compound & symmetry & system & functional & remark & result & measured \\
\hline
MnPtSi & F$\bar{4}$3m, no. 216 & - & r2SCAN & - & shear modulus μ 33 GPa; Young's modulus E 91 GPa & - \\
Ni$_7$O$_{10}$ & P2/m, no. 10 & temperature: 300 & r²SCAN+U & without scattering by spins & maximum directional κ$_L$ at 300 K from the r2SCAN+U phonon Boltzmann transport equation 32.24 W/(m K); average lattice thermal conductivity of the isotopically pure crystal at 300 K (BTE, r2SCAN+U) 18.29 W/(m K); a-axis lattice thermal conductivity κ$_{lat}$ at 300 K (r2SCAN+U, phonon BTE) 10.33 W/(m K); r2SCAN+U phonon thermal conductivity in the b direction at 300 K from the Boltzmann transport equation 32.24 W/(m K); phonon thermal conductivity in the c direction at 300 K from the BTE with r2SCAN+U force constants 9.35 W/(m K) & - \\
PdPt$_2$P$_6$ & Pbca, no. 61 & - & AMSET (on r²SCAN's bands) & - & photodiode electron mobility μ$_n$ 436.9 cm²/(V s); photodiode hole mobility μ$_h$ 1259.6 cm²/(V s) & - \\
Pt3Ga2 & R-3m & (0001) surface & r2SCAN & - & WF 4.89 eV & - \\
CoGe & Pnma & - & r2SCAN & - & maximum local moment m$_{max}$ 1.02 μB; magnetization 0.00 T; energy of the lowest non-ferromagnetic order relative to the ferromagnetic state -55 meV per magnetic atom & - \\
Ag$_5$Mn$_4$Ga$_5$CrTe$_{15}$ & Cm, no. 8 & - & r2SCAN & - & shear modulus μ 14 GPa; Young's modulus E 37 GPa & - \\
Cr$_2$Ti$_2$O$_7$ & P$\bar{1}$, no. 2 & - & HSEsol & - & formation energy -2.89 eV/atom & - \\
Li$_2$AlB$_2$ & R$\bar{3}$m, no. 166 & spin-orbit: if heavy & isotropic Eliashberg theory in r²SCAN & - & isotropic Eliashberg T$_c$ 9.9 K & - \\
ScAlCTe & P4$_1$, no. 76 & - & TASK & - & calculated band gap 2.16 eV & - \\
ordered Ga$_{0.5}$Al$_{1.5}$O$_3$ & R3, no. 146 & - & r²SCAN with the gap of HSE06, with independent particles & - & maximum principal long-wavelength index of refraction 1.77; Wemple–DiDomenico oscillator energy 13.8 eV & - \\
zinc fluoride & Pbcn, no. 60 & - & HSE06 & - & magnetic moment 0.00 μ_B/atom & - \\
perovskite gadolinium nickelate & Pnma, no. 62 & - & r2SCAN & the magnetic order is undecided & magnetic moment 1.60 μ_B/atom & saturation moment per atom = 1.5 μB (powder, in a saturating field, 2 K, magnetization to 14 T) \\
CeMg2Si2-type BaPd$_2$As$_2$ & - & - & r2SCAN & - & lowest principal value of ρ$_e$-ph at 300 K from the r2SCAN functional 22.96 μΩ·cm; ρ$_{max}$/ρ$_{min}$ over crystal directions in r2SCAN 2.24; Ziman resistivity ρ$_e$-ph at T = 77 K (r²SCAN) 5.71 μΩ·cm; phonon-limited temperature coefficient of resistivity α (r2SCAN, 300 K) 0.347 % per K; τ$_{Drude}$ (300 K, r2SCAN) 9.6 fs; unscreened plasma frequency ω$_p$ from the r²SCAN functional 4.25 eV & - \\
Na$_2$TlW$_2$Mo$_2$O$_{12}$ & P4$_2$/nnm, no. 134 & - & PBEsol & - & calculated band gap 0.00 eV & - \\
Li$_3$BiTe & I4/mmm, no. 139 & - & r²SCAN+rVV10 & - & bulk modulus B$_0$ 32 GPa & - \\
Si2AsP & R3m & - & r²SCAN+rVV10 & - & average volume per atom 21.6 Å3/atom & - \\
RuGaAl & I4mm & temperature: 300 & Boltzmann equation in PET-MAD, on a structure that the potential relaxed and DFT didn't & - & isotropic average of the lattice thermal conductivity κ$_l$ at 300 K from MLP-based BTE calculations 11.66 W/(m K); largest principal value of the lattice thermal conductivity tensor at 300 K (machine learning interatomic potential, phonon BTE) 12.31 W/(m K); smallest eigenvalue of κ$_{lat}$ (ML potential, phonon BTE, T = 300 K) 10.36 W/(m K); MLIP-based Boltzmann-transport lattice thermal conductivity anisotropy (highest/lowest direction) at 300 K 1.19; Tr(κ$_L$)/3 of the isotope-pure crystal at 300 K from the phonon Boltzmann equation with an ML interatomic potential 12.11 W/(m K); MLIP-BTE average phonon linewidth normalized by frequency at 300 K 0.89 % & - \\
Sc3Zr4Tc16Zn & P3m1 & - & r2SCAN & - & decomposition energy ΔE$_d$ (compound minus competing phases) 36 meV/atom; Fermi-level density of states 0.90 per eV per atom & - \\
KMn4O8 & Cm & - & HSE06 & - & calculated minimum direct band gap 2.11 eV & - \\
Sc$_4$HfN$_5$ & Immm, no. 71 & - & r2SCAN & - & formation energy -2.19 eV/atom & - \\
CsCuHfTe3 & Cmcm & (130) surface & r²SCAN+rVV10 & - & surface formation energy 0.40 J/m2 & - \\
tin monosulfide & P$\bar{4}$3m, no. 215 & - & r²SCAN+rVV10 & - & magnetic moment 0.00 μ_B/atom & - \\
chalcopyrite CdSiSb$_2$ & - & - & r²SCAN+rVV10 & - & calculated band gap 0.65 eV & - \\
BiNiO3 & R3 & - & r²SCAN+U & - & shear modulus μ 60 GPa; Young's modulus E 158 GPa & - \\